Simulation summary

formula; space group; case; observed; theory; remark; magnetic moment per atom [μ_B/atom]
GdMn2Co9Ni; Imm2; -; -; PBE+U; -; 0.99
Fe3Pt3PdNi5; Pm; -; -; r2SCAN meta-GGA; -; 1.29
tetragonal Cd3Mn; No. 123; -; -; GGA-PBE; -; 0.00
orthorhombic CoCuFePd; No. 47; -; -; GGA-PBEsol; -; 1.25
CuFeCl4; Cmmm; -; -; HSE06 hybrid DFT; -; 0.83
cubic Ca2FeO6Zr; No. 225; in the unit cell of Sr2ZrFeO6; -; GGA-PBE; -; 0.20
tetragonal Ni; No. 139; -; Ni (fcc, Fm-3m): saturation moment per atom 0.61 μB (0 K); TPSS; -; 0.00
rhombohedral MnO6Ti2Zn; No. 146; -; -; GGA-PBE; -; 0.50
tetragonal MnO6Pb2Zr; No. 99; -; -; r2SCAN meta-GGA; -; 0.30
hexagonal MoN2O2Y2; No. 187; under 2.5 GPa pressure; -; HSE06 hybrid DFT; -; 0.22
trigonal HgMn3S4; No. 164; under 1.5 GPa pressure; -; DFT-LDA; -; 0.18
orthorhombic Ag2AuCo; No. 25; in the unit cell of IrAuAg2; -; LAK; -; 0.48
cubic Ni3Pd; No. 225; -; Ni0.75Pd0.25 (alloy, Fm-3m): saturation moment per atom 0.59 μB; GGA-PBEsol; -; 0.50
cubic FeMn2Pt; No. 216; -; -; GGA-PBE; -; 1.90
orthorhombic Bi3Ni2O7; No. 36; -; -; r2SCAN meta-GGA; -; 0.00
MnZnPI; Cm; -; -; GGA-PBEsol; -; 0.00
orthorhombic NiSi3Y; No. 65; -; -; GGA-PBE; -; 0.00
rhombohedral Fe2O6RuSc; No. 146; -; -; WC; -; 0.10
Ca3Mn2O7; Cmc21; +3% uniaxial strain along [001]; -; GGA-PBEsol; -; 0.50
Fe2SbPSe6; -; sheet, +6% biaxial strain in its plane; -; revPBE; -; 0.19
tetragonal AlCo2Ir; No. 123; -; -; DFT-LDA; doubtful; 0.08
cubic CaFe2LaO6; No. 225; -; -; r2SCAN meta-GGA; -; 0.80
tetragonal Co2GeSi; No. 123; uniaxially strained by +1% along [110]; -; DFT-LDA; -; 0.20
orthorhombic CdCoO7V2; No. 46; -; -; PBE+U; -; 0.00
tetragonal Ga2IrMn; No. 123; -; -; optB88-vdW; -; 0.57
monoclinic BiSe4V; No. 8; under 0.5 GPa pressure; -; r²SCAN+rVV10; -; 0.11
tetragonal CNNi8; No. 123; -; -; r2SCAN meta-GGA; -; 0.38
orthorhombic CoMnNi2; No. 47; uniaxially strained by -4.5% along [001]; -; DFT-LDA; -; 0.00
cubic GeMn3; No. 221; -; GeMn3 (D0_22, I4/mmm): saturation moment per atom 0.23 μB (298 K, composition Mn3.4Ge); revPBE; -; 1.44
YV2F11; I4/mcm; -; -; PBE+U; -; 0.14
monoclinic FeGe2Mn; No. 4; uniaxially strained by +0.8% along [100]; -; GGA-PBE; -; 0.79
orthorhombic Cr2Ga6Ta3; No. 59; -; -; GGA-PBE; -; 0.07